Simulation summary

| Formula | Symmetry | expt. | Functional | Remark | Energy of formation [eV/atom] |
|---|---|---|---|---|---|
| orthorhombic TiCu | Cmmm | TiCu (P4/nmm): formation enthalpy = -19.2 kJ/mol, or -0.0995 eV/atom (powder, high-temperature calorimetry) | HSE06 | doubtful: it includes the strain energy of another functional's geometry | 0.04 |
| hexagonal W$_4$GaC$_2$As | P$\bar{6}$m2 | - | HSE06 | doubtful: it includes the strain energy of another functional's geometry | 0.17 |
| tetragonal Rb$_2$KPdCl$_6$ | I4/m | - | vdW-DF3-opt1 | - | -1.54 |
| rhombohedral CsTl$_2$BiF$_6$ | R3 | - | PET-MAD-S 1.6 (machine-learned potential) | - | -2.41 |
| monoclinic Li$_3$PTeSe$_3$ | Cm | - | HSE06 | - | -0.79 |
| monoclinic InGa$_2$P$_3$ | C2/m | - | BLYP | doubtful: it includes the strain energy of another functional's geometry | -0.24 |
| tetragonal Ag$_4$TiTe$_4$ | I$\bar{4}$2m | - | PET-OMAD-S+D3(BJ) (machine-learned potential) | - | -0.09 |
| TiSiC2 | P3m1 | - | PET-OMat-S (machine-learned potential) | - | -0.11 |
| monoclinic Hf$_2$TiS$_5$Se | Cm | - | PBEsol | doubtful: it includes the strain energy of another functional's geometry | -1.47 |
| tetragonal MgPt$_2$Si | I4/mmm | - | HSE06 | - | -0.69 |
| trigonal SrMg$_2$As$_2$ | P$\bar{3}$m1 | - | PBEsol | - | -0.96 |
| Ni2CoGa | F-43m | - | MS2 | doubtful: it includes the strain energy of another functional's geometry | -0.26 |